DFT results

| formula | space group | system | experimental value | theory | remark | highest Γ-point phonon frequency [cm-1] |
|---|---|---|---|---|---|---|
| BaZn<sub>2</sub>F<sub>6</sub> | P-3m1 | - | - | PET-MAD-S 1.6+D3(BJ) (machine-learned potential) | without LO-TO splitting | 567 |
| TiO<sub>2</sub> | P3<sub>2</sub>21 | on the lattice of GeO2 | unstrained TiO2 (rutile, P42/mnm): highest zone-centre phonon = 24.78 THz (B2g mode, Raman scattering) | GGA-PBEsol | without LO-TO splitting | 890 |
| wurtzite MgS | - | - | MgS (Fm-3m): highest zone-centre phonon = 240 cm⁻¹ (infrared spectroscopy) | MACE-MPA-0 (machine-learned potential) | without LO-TO splitting | 315 |
| CdPt2 | Fd-3m | - | - | PET-OMAD-S (machine-learned potential) | without LO-TO splitting | 264 |
| NbFeSb | F-43m | +6.75% shear strain between [001] and [110] | - | GGA-PBEsol | without LO-TO splitting | 290 |
| GaAl<sub>2</sub>Sb<sub>3</sub> | P3m1 | - | - | PBE+D3 | without LO-TO splitting | 323 |
| In<sub>3</sub>PAsSb | P3m1 | - | - | PET-OMat-S (machine-learned potential) | without LO-TO splitting | 286 |
| NbAg7 | Im-3m | - | - | PET-MAD-S 1.6 (machine-learned potential) | without LO-TO splitting | 182 |
| potassium hexafluorobismuthate | P4_2/mcm, no. 132 | - | - | SevenNet-l3i5 (machine-learned potential) | without LO-TO splitting | 535 |
| theta-TaN | - | - | - | GGA-PBEsol | without LO-TO splitting | 554 |
| Ga3P2As | P3m1 | +2.25% uniaxial strain along [0001] | - | DFT-LDA | without LO-TO splitting | 361 |
| GaSe | C2/m | - | GaSe (ε, P-6m2): highest zone-centre phonon = 307.8 cm⁻¹ (298 K, A1' mode, Raman) | DFT-LDA | doubtful: it relaxed to a cell whose proportions differ from the given one's by over 8%; without LO-TO splitting | 302 |
| NiAg<sub>2</sub>O<sub>4</sub> | I4<sub>1</sub>/a | - | - | PET-OMAD-S (machine-learned potential) | without LO-TO splitting | 595 |
| K3Sb2Cl9 | P321 | - | - | DFT-LDA | without LO-TO splitting | 305 |
| ZnIn<sub>2</sub>SiO<sub>6</sub> | P4/mmm | - | - | r²SCAN | without LO-TO splitting | 865 |
| AgCuAl<sub>2</sub> | P-3m1 | - | - | GGA-PBEsol | without LO-TO splitting | 276 |